B2 NiAl (Pm-3m), at 4 GPa / r2SCAN meta-GGA / DOS near EF (about ±0.2 eV) 0.388 states/eV per atom / mean carrier speed at the Fermi energy 7.718 10⁵ m/s / m.p. 2261 K [measured: NiAl (Pm-3m) at ambient pressure: melting point 1912 K]
CoPd (P3m1), in the ferromagnetic phase / DFT (PBE) / V/N 13.4 Å³/atom